First-principles data

r²SCAN+D3(BJ) run on ordered Ge2.5Si0.5N4 in I-4, +2.4% biaxial strain in the (001) plane (remark: doubtful) finished: directional harmonic mean hole mass ⟨1/mh*⟩⁻¹ = 1.504 m_e
DFT-PBE run on ordered TiS0.5Se0.5Te in P3m1 (remark: doubtful: it includes the strain energy of another functional's geometry) finished: formation energy per atom = -0.9 eV per atom
DFT-PBE run on Sr4Ni3Au6Hg13 in P-6m2 finished: volume = 24 Å³ per atom
DFT-PBEsol run on PbTiO2S in P4mm finished: static εr = 56
DFT-PBEsol run on InGaO3 in R3c, +5.4% shear strain between [1-100] and [11-20] finished: me* = 0.18 m_e
DFT (LDA) run on B2NP in P-3m1 finished: volume = 8 Å³ per atom
PBE+D4 run on cubic diamond (carbon), +0.75% biaxial strain in the (111) plane finished: volume = 6 Å³ per atom; vs experiment: unstrained C (Fd-3m): volume 5.67 Å³/atom (293 K, diffraction)
DFT-PBEsol run on PtTl4 in Im-3m finished: volume = 28 Å³ per atom
DFT-PBEsol run on GeHfO2S in P4/mmm finished: volume = 17 Å³ per atom
optB88-vdW run on Ge2SbGaTe5 in P3m1 finished: theoretical band-gap energy = 0.0 eV
HSE06@PBE run on LaSb2AlO6 in R3, at 7.5 GPa finished: theoretical band-gap energy = 3.6 eV
DFT-PBEsol run on PdCu5 in C2/m, -0.8% biaxial strain in the (010) plane finished: DOS near EF (about ±0.2 eV) = 0.306 states/eV per atom
DFT-PBE run on hexagonal diamond silicon, -1% biaxial strain in the (10-10) plane finished: frequency of the lowest Γ-point optical mode (negative values denote imaginary frequencies) = 96.33 1/cm
DFT (r2SCAN) run on ZnPbSe2 in P4mm finished: ρ_calc = 6.716 g cm⁻³, avg. NN distance rNN = 2.657 Å, a = 5.079 Å, length of lattice vector c = 4.127 Å, average nearest-neighbor distance at the 2-coordinate Se site = 2.540 Å
DFT-PBEsol run on In2AlP2As in Imm2, -2% uniaxial strain along [010] (remark: doubtful) finished: average electronic part of the relative permittivity = 10.83, isotropically averaged refractive index n(λ → ∞) = 3.290
DFT-PBE run on ordered SrHf0.5Ti0.5O3 in I4/m finished: formation energy per atom = -3.2 eV per atom
rSCAN run on ordered CoSi0.25Ge0.75 in Pm (remark: doubtful: it includes the strain energy of another functional's geometry) finished: formation energy per atom = -0.2 eV per atom
MS2 run on HfSc in Cmmm finished: volume = 23 Å³ per atom
PBEsol+D3(BJ) run on Mg6S4SeTe in P3m1 finished: directional harmonic mean hole mass ⟨1/mh*⟩⁻¹ = 0.445 m_e
PBE+D3(BJ) run on ordered ZrS1.5Te0.5 in P3m1, -1.5% biaxial strain in the (0001) plane finished: strain perpendicular to the (0001) plane = 0.741 %
DFT-PBEsol run on ZrGe2SiO8 in Cmmm (remark: without LO-TO splitting) finished: maximum zone-center phonon frequency (no LO-TO splitting) = 841 1/cm
DFT-PBE run on KSrHfBiO6 in F-43m, +1.5% biaxial strain in the (111) plane, other dimensions held (remark: doubtful) finished: me* = 0.27 m_e
DFT-PBEsol run on LuYO2F2 in R3m (remark: doubtful) finished: directional harmonic mean hole mass ⟨1/mh*⟩⁻¹ = 3.410 m_e
DFT (LDA) run on Pb3Ti2SnO9 in P4mm, -2.4% biaxial strain in the (001) plane, other dimensions held finished: theoretical minimum vertical band gap = 2.117 eV
DFT (r2SCAN) run on orthorhombic ZnSnN2 in Pna21 finished: volume = 14 Å³ per atom
DFT-PBEsol run on Ru2FeNi in C2/m finished: DOS near EF (about ±0.2 eV) = 1.177 states/eV per atom, avg. Fermi velocity vF = 3.450 10⁵ m/s, DOS spin polarization near EF = -4.78 %, largest atomic spin magnetic moment = 2.034 μ_B
DFT-PBEsol run on Sb2SeTe2, sheet, -0.8% biaxial strain in its plane finished: theoretical band-gap energy = 0.8 eV
DFT-PBEsol run on WV3Si2Ge2 in Pm finished: volume = 14 Å³ per atom
DFT-PBEsol run on BaSrHf2O6 in P4/mmm, +1.2% uniaxial strain along [110] finished: me* = 0.47 m_e
rSCAN run on KBe2BO3F2 in R-3c (remark: doubtful: it includes the strain energy of another functional's geometry) finished: energy per atom referenced to the R32 structure = -0.010 meV atom⁻¹
SCAN run on IrAg in P-6m2 finished: formation energy per atom = 0.4 eV per atom
TPSS run on CdInAlSe4, sheet, on the lattice of CdInAlS4 finished: me* = 0.18 m_e